| Formula | Space group | System | Functional | Theoretical band gap [eV] | measured |
|---|---|---|---|---|---|
| stannite Cu2CdGeSe4 | I-42m | +0.8% uniaxial strain along [100] | PBEsol+D3 | 0.0 | unstrained Cu2CdGeSe4 (tetragonal stannite, I-42m): band gap = 1.2 eV (single crystal, 300 K, optical absorption) |
| Sc3Pt2Al | Immm | -1% biaxial strain in the (001) plane | HSE | 0.0 | - |
| ZrTiMoN3 | P312 | - | HISS | 0.0 | - |
| Co4P4SeS3 | R3 | -1.2% biaxial strain in the (10-10) plane | HSE | 1.9 | - |